[HSE06@PBE] Bi3SbTe6, freestanding sheet, uniaxial Δa/a0 = -2.4%, with a the shortest lattice vector: calculated lowest direct band-gap energy E_dir = 1.560 eV
[HSEsol] CsAgF2 (P4/mmm): calculated lowest direct band-gap energy E_dir = 3.590 eV
[GW (G₀W₀@LDA)] bromellite (BeO), -1.6% [0001] uniaxial strain: calculated lowest direct band-gap energy E_dir = 10.75 eV; vs expt.: unstrained BeO (wurtzite, P63mc): band gap = 10.5 eV (approximate value)
[r²SCAN+rVV10] GeBiSb3Te7 (P3m1): calculated lowest direct band-gap energy E_dir = 0.364 eV
[DFT-HSE06] SSe7Sn2Ti2 (P3m1, no. 156): calculated lowest direct band-gap energy E_dir = 0.790 eV
[rSCAN] GeO4Si (C2, no. 5), uniaxially strained by -1.5% along [001], zero transverse strain: calculated lowest direct band-gap energy E_dir = 4.856 eV
[HSE06@PBE] GeN4SiZn2 (Pc, no. 7), +2.25% equibiaxial strain in (001): calculated lowest direct band-gap energy E_dir = 3.888 eV
[DFT-r2SCAN] GaPRu2 (P21, no. 4), -3% [001] uniaxial strain (remark: doubtful: the gap is so narrow that the bands may be crossed or inverted): calculated lowest direct band-gap energy E_dir = 0.248 eV
[HSE06@PBE] BaHfO6SnSr (Pmmm, no. 47), +0.8% [010] uniaxial strain: calculated lowest direct band-gap energy E_dir = 5.329 eV
[GW (G₀W₀@PBE)] Mg2O3Zn (P-3m1, no. 164): calculated lowest direct band-gap energy E_dir = 5.115 eV
[DFT-HSE06] La2O7TaY (Cmmm, no. 65): calculated lowest direct band-gap energy E_dir = 4.730 eV
[PBE0@PBE] willemite-II Si3N4 (I-43d), at 16 GPa: calculated lowest direct band-gap energy E_dir = 6.609 eV; vs expt.: Si3N4 (Fd-3m) at ambient pressure: band gap = 5.05 eV
[PW91] C3Si2Ti (P3m1, no. 156), -1.5% equibiaxial strain in (0001): calculated lowest direct band-gap energy E_dir = 1.084 eV
[WC] HfO6SnSrZr (R3m, no. 160): calculated lowest direct band-gap energy E_dir = 3.372 eV
[GW (G₀W₀@PBE)] Cl2Pb (Fm-3m, no. 225): calculated lowest direct band-gap energy E_dir = 5.470 eV; vs expt.: Cl2Pb (orthorhombic, Pnma): band gap = 4.86 eV (5 K, from n=1 and n=2 excitons, assumed hydrogenic, exciton series)
[DFT-HSE06] TiSnS4, sheet, +1% biaxial strain in its plane: calculated lowest direct band-gap energy E_dir = 1.577 eV
[DFT (LDA)] Rh2O3(II)-type In2O3: calculated lowest direct band-gap energy E_dir = 0.818 eV; vs expt.: In2O3 (Ia-3): band gap = 2.6 eV
[DFT-PBEsol] Al3As2Ga3P4 (Pmm2, no. 25), -1% [010] uniaxial strain: calculated lowest direct band-gap energy E_dir = 1.407 eV
[DFT-HSE06] moissanite-6H (CSi), initial space group P63mc, form 2: calculated lowest direct band-gap energy E_dir = 4.185 eV; vs expt.: CSi (cubic, F-43m): smallest direct gap = 6.0 eV (300 K)
[HSE06@PBE] O5Ta2 (Pmm2, no. 25), +3% [010] uniaxial strain: calculated lowest direct band-gap energy E_dir = 4.424 eV; vs expt.: unstrained O5Ta2 (Amm2): band gap = 4.0 eV (powder, diffuse reflectance)
[HSE06@PBE] C2NbSb, freestanding sheet, -2.4% in-plane uniaxial strain perpendicular to the shortest lattice vector: calculated lowest direct band-gap energy E_dir = 2.160 eV
[GLLB-SC] AlO7ScSi2 (C2, no. 5), +1.5% equibiaxial strain in (100): calculated lowest direct band-gap energy E_dir = 8.131 eV
[DFT-PBE] CdInO4Sc (R3m, no. 160): calculated lowest direct band-gap energy E_dir = 1.255 eV
[HSEsol] SSeSn2 (Pmn21, no. 31): calculated lowest direct band-gap energy E_dir = 1.223 eV
[HSE06@PBE] MgCdZn2O4 (Pm), +1.2% uniaxial strain along [010]: calculated lowest direct band-gap energy E_dir = 2.340 eV
[DFT-PBE] TeZn (F-43m, no. 216), +3.6% (001) biaxial strain, out-of-plane dimension fixed: calculated lowest direct band-gap energy E_dir = 0.681 eV; vs expt.: unstrained TeZn (zinc blende, F-43m): band gap = 2.25 eV
[DFT-PBEsol] Mg5SnO6 (Cm): calculated lowest direct band-gap energy E_dir = 2.151 eV
[DFT-PBE] GaAl2NP2 (P3m1) (remark: doubtful: the gap is so narrow that the bands may be crossed or inverted): calculated lowest direct band-gap energy E_dir = 0.073 eV
[DFT-PBE] anatase O2Ti (I41/amd, no. 141), +3% equibiaxial strain in (001): calculated lowest direct band-gap energy E_dir = 2.259 eV; vs expt.: unstrained O2Ti (anatase, I41/amd): smallest direct gap = 3.98 eV (experiment quoted from earlier work)
[PBE+D3] CdO2Sn (P4mm, no. 99), fixed SnZnO2 cell: calculated lowest direct band-gap energy E_dir = 0.977 eV
[LAK] GaInSe2 (R3m, no. 160), pressurized to 6 GPa: calculated lowest direct band-gap energy E_dir = 1.519 eV
[PBEsol+D3(BJ)] CaF2 (Pnma), -2% uniaxial strain along [010]: calculated lowest direct band-gap energy E_dir = 7.632 eV; vs expt.: unstrained CaF2 (fluorite, Fm-3m): smallest direct gap = 11.7 eV (single crystal, Γ15-Γ1 interband transition, above exciton peak, reflection spectra)